Simulation summary

C11H9NO4 (P-1) by r2SCAN+rVV10 -> mean atomic volume 9 A^3/atom
NpCr2Si2 (I4/mmm) by r2SCAN -> mean atomic volume 17 A^3/atom
NbNi2Ir (P4/mmm) by r2SCAN -> mean atomic volume 13 A^3/atom
NiGaS2 (P-4m2) by r2SCAN -> mean atomic volume 18 A^3/atom
SrAcAlS4 (P21/m) by r2SCAN+rVV10 -> mean atomic volume 25 A^3/atom
Sc4RuInGa2 (R-3m) by r2SCAN -> mean atomic volume 19 A^3/atom
ZrNi4B (P6/mmm) by r2SCAN -> mean atomic volume 11 A^3/atom
Hf2InP (R3m) by r2SCAN -> mean atomic volume 21 A^3/atom
Cs4Rb2ZnCoO5 (Cm) by r2SCAN+U -> mean atomic volume 24 A^3/atom
CsH2 (C2/m) by r2SCAN -> mean atomic volume 26 A^3/atom
Hf4InC3 (P63/mmc) by r2SCAN -> mean atomic volume 15 A^3/atom
C9H6F3N (P21/c) by r2SCAN+rVV10 -> mean atomic volume 10 A^3/atom
LaMgCu2 (R-3m) by r2SCAN -> mean atomic volume 21 A^3/atom
C48H26S2 (C2) by r2SCAN+rVV10 -> mean atomic volume 11 A^3/atom
C10H10Cl5FeN2 (Ama2) by r2SCAN+rVV10 -> mean atomic volume 12 A^3/atom
BaPdP2 (Cmcm) by r2SCAN -> mean atomic volume 21 A^3/atom
Ca2AgZn16 (R3m) by r2SCAN -> mean atomic volume 16 A^3/atom
YMgPd2In4 (Amm2) by r2SCAN -> mean atomic volume 21 A^3/atom
austenite (elemental iron) by r2SCAN -> mean atomic volume 12 A^3/atom; vs measured: volume 11.58 Å³/atom (diffraction)
CaZrAs2 (R-3m) by r2SCAN -> mean atomic volume 23 A^3/atom
LiAgPu2S4 (P2/m) by r2SCAN -> mean atomic volume 22 A^3/atom
Ce2Re2Si2C (C2/m) by r2SCAN -> mean atomic volume 18 A^3/atom
Ba2Au4InGe3 (P-4m2) by r2SCAN -> mean atomic volume 24 A^3/atom
CuRhIrS4 (Imma) by r2SCAN -> mean atomic volume 17 A^3/atom